First-principles data

[rev-vdW-DF2] HfZrTiSe6 [P312]: calculated electronic band gap = 0.00 eV
[r²SCAN] SrCa2Cu9 [R-3m], ε_biax = -3% in the (0001) plane, all other strains zero: average distance from each atom to its closest neighbor = 2.606 Å, minimum first-shell distance around Ca = 2.958 Å, maximum first-shell Ca–neighbour separation r_max = 3.539 Å
[r²SCAN] La6As2SbBi3 [C2/m], +2% biaxial strain in the (010) plane, other dimensions held: mean density of states in a window of roughly ±0.4 eV centred on E_F = 0.133 states/eV per atom, E_strained − E_unstrained = 10.77 meV per atom, mean biaxial stress (tension positive) = 2.453 GPa
[r²SCAN] CoNiAlSi2 [P2_1/m]: mass per unit volume = 5.440 g cm⁻³, average distance from each atom to its closest neighbor = 2.266 Å
[PET-MAD-S 1.6 (machine-learned potential)] AgCuHgGeS4 [I-4]: lowest zone-centre optic mode frequency (negative when imaginary) = 33.14 cm⁻¹
[TM] V [Im-3m], +1% biaxial strain in the (111) plane: volume = 13.4 Å³ per atom; vs experiment: unstrained V (Im-3m): volume 13.86 Å³/atom (diffraction)
[HSE] Hf3FeRh2 [P4/mmm], under biaxial strain of +2.4% in the (001) plane: magnetization M = 0.17 μB per atom
[GGA-PBEsol] Mg3CdZn2Se6 [Cm], using the Mg3CdZn2S6 cell parameters: hole effective mass (harmonic mean over directions) = 0.478 m0
[rSCAN] KRbSn2O3 [R-3m]: effective mass of electrons = 0.31 m0
[rVV10] SnH3Br [Cmc2_1]: effective mass of electrons = 0.39 m0
[GLLB-SC] Ti3SnO8 [P2], uniaxial strain ∥ [100]: +1.5% (remark: doubtful): hole effective mass (harmonic mean over directions) = 3.038 m0
[HSE12s] In4SnSe8 [R3m]: calculated electronic band gap = 0.46 eV
[PET-MAD-S 1.6 (machine-learned potential)] Ag4Cl2IBr [Ama2]: isotropic shear modulus μ (Hill approximation) = 3.70 GPa, VRH Young's modulus = 10.54 GPa, maximum zone-centre vibrational frequency of the computational cell = 211.8 cm⁻¹, polycrystalline Poisson's ratio ν (Hill average) = 0.426, v_L (polycrystal) = 2.375 km/s, shear sound speed (polycrystalline) = 0.851 km/s
[GGA-PBEsol] calcium bismuthide (Ca3Bi2) [R-3c]: hole effective mass (harmonic mean over directions) = 0.255 m0
[Stillinger-Weber (force field)] HgSe [R3m]: volume = 28.1 Å³ per atom; vs experiment: HgSe (F-43m): volume 27.98 Å³/atom (diffraction)
[GGA-PBEsol] In2B2PAs3 [Cm]: volume = 19.4 Å³ per atom
[HSE] Fe2CoNiGe8 [Immm], under biaxial strain of -1.6% in the (010) plane: calculated electronic band gap = 0.00 eV
[RS-DDH] Ba2Sc2O5 [C2/m]: calculated smallest direct gap = 6.058 eV, median optical transition energy E_med = 10.45 eV
[r²SCAN] AgNa2Cl3 [P-3m1] (remark: without LO-TO splitting): highest-frequency Γ mode without LO–TO splitting = 242 cm⁻¹
[TASK] PdAgBr6 [C2/m], ε_biax = +1.5% in the (001) plane, all other strains zero: mean density of states in a window of roughly ±0.2 eV centred on E_F = 0.361 states/eV per atom
[r²SCAN] RbAg3Br6 [Cmmm]: volume = 30.7 Å³ per atom
[PET-OMAD-S (machine-learned potential)] Pb3Hg4STe6 [R3m]: volume = 37.7 Å³ per atom
[MS0] Ti5Ni3 [P4/mmm], under biaxial strain of -2.4% in the (001) plane: mean density of states in a window of roughly ±0.2 eV centred on E_F = 0.931 states/eV per atom
[HSE] Li2CuAsS4 [I-42m] (remark: doubtful: it includes the strain energy of another functional's geometry): E_form = -0.69 eV atom⁻¹